Simulation summary

compound  space group  case  experiment  functional  remark  result
CaInAlSe4  I-4  -2% biaxial strain in the (100) plane  -  GGA-PBEsol  -  computed band gap 2.3 eV
Pt2NbW  Cmmm  -  -  r2SCAN meta-GGA  -  ΔEf -0.4 eV/atom
NbHf4N4  I4/m  -  -  HSE06 hybrid DFT  -  density of states within about 0.2 eV of the Fermi energy 0.240 states/eV per atom; arithmetic mean of the Voigt and Reuss shear moduli 162.8 GPa; aggregate Young's modulus Y (VRH) 403.8 GPa; second-order elastic constant C11 501.1 GPa; second-order elastic constant C12 175.1 GPa; second-order elastic constant C13 118.1 GPa
Ga6Co6Mn  Immm  -  -  PBEsol+DMFT  -  maximum long-time d-shell magnetic moment in the paramagnetic phase 3.698 μ_B; highest instantaneous on-site magnetic moment of the d electrons 3.816 μ_B
ordered Mg0.25Cd0.25Zn0.25Hg0.25S  Pmm2  at the lattice parameters of MgCdZnHgSe4  -  DD-RSH-CAM  -  computed band gap 2.1 eV
anticotunnite Li2O  -  under an applied pressure of 4 GPa  Li2O (Fm-3m) at ambient pressure: band gap 8.0 eV  DD-RSH-CAM  -  computed band gap 10.0 eV
Na3Ba3As2Bi  P-62m  -  -  SCAN  -  average electron effective mass 0.15 m_e
ordered In0.5Al0.5BN2  I-42m  -  -  MACE-MPA-0 (machine-learned potential)  -  incompressibility 225 GPa
AuSbTe  C2/m  -  -  SCAN  doubtful: it includes the strain energy of another functional's geometry  ΔEf -0.1 eV/atom
NbCoMnSi2  I-4m2  -  -  r2SCAN meta-GGA  not the ground state; doubtful  incompressibility 173 GPa
Cs2SnF6  Fm-3m  -  -  HSE06 hybrid DFT  doubtful: it includes the strain energy of another functional's geometry  ΔEf -2.9 eV/atom
Ca7Sb3O2  I4/mmm  -  -  MACE-MPA-0 (machine-learned potential)  without LO-TO splitting  highest-frequency Γ mode without LO–TO splitting 275 cm⁻¹
CdCu2SiSe3Te  Cm  -  -  MACE-MPA-0 (machine-learned potential)  -  incompressibility 53 GPa
zincblende MgSe  -  (001)-plane biaxial strain: +3%  -  HSE06+BSE  -  median energy of optical excitations 5.235 eV
CSe2  P42/mnm  at 4 GPa  -  rVV10  doubtful  hole effective mass mh* harmonically averaged over directions 0.481 m_e
Hg3Cd3SSe5  P3m1  -  -  GGA-PBEsol  -  average volume per atom 28 Å³ per atom
Al2CuIr  Cmme  -  -  PET-OMat-S (machine-learned potential)  -  average volume per atom 14 Å³ per atom
Ti2Au2AlIn  P-4m2  -  -  DFT-LDA  -  min. optical phonon freq. at Γ (imag. as negative) 92.26 cm⁻¹
Zr4HgC2Bi  P-6m2  -  -  r2SCAN meta-GGA  -  crystallographic density Dx 8.999 g/cm³; mean distance to the closest neighbouring atom 2.522 angstrom; lattice parameter along the a axis 3.408 angstrom; cell parameter along the c axis 14.65 angstrom; average nearest-neighbor distance at the 6-coordinate Hg site 3.120 angstrom
SrCo2O3  Cmmm  -  -  DFT-LDA  -  density of states within about 0.2 eV of the Fermi energy 0.949 states/eV per atom; spin polarization P close to the Fermi level -72.94 %
Mg3Cd3Se2Te4  Cm  -  -  MACE-MPA-0 (machine-learned potential)  -  average volume per atom 33 Å³ per atom
Zn2Cd4MgTe7  Imm2  under uniaxial strain of +2% in the [100] direction  -  r2SCAN meta-GGA  -  average volume per atom 33 Å³ per atom
ZnRbAs  P6_3/mmc  -  -  GGA-PBEsol  -  average volume per atom 28 Å³ per atom
Rb2PdF3Cl  Amm2  -  -  r2SCAN meta-GGA  -  arithmetic mean of the Voigt and Reuss shear moduli 10.78 GPa; aggregate Young's modulus Y (VRH) 27.52 GPa; Poisson's ratio from the Hill-averaged bulk and shear moduli 0.277; polycrystalline longitudinal elastic wave velocity vl 2.984 km/s; polycrystalline transverse sound velocity 1.657 km/s
MnCsC3N3  Fm-3m  -  -  MN15-L  -  total magnetic moment per atom 0.1 μB/atom
Ga3Al3Mg2Fe  P-62m  -  -  r2SCAN meta-GGA  -  average volume per atom 17 Å³ per atom
BeMg3SeTe3  Amm2  -  -  TASK  -  hole effective mass mh* harmonically averaged over directions 0.498 m_e
PtPd2Au  P4/mmm  +2% biaxial strain in the (001) plane  -  r²SCAN+SOC  -  average volume per atom 16 Å³ per atom
Ti4BaO9  Pmmn  -  -  GGA-PBEsol  doubtful  hole effective mass mh* harmonically averaged over directions 2.535 m_e
Sc2SnSe4  R-3m  -  -  OFR2  -  hole effective mass mh* harmonically averaged over directions 0.661 m_e
Al2TeSe2  P1  -  -  GGA-PBEsol  doubtful  hole effective mass mh* harmonically averaged over directions 0.467 m_e
RuFeK2O6  R3m  -  -  HSE06 hybrid DFT  -  total magnetic moment per atom 0.2 μB/atom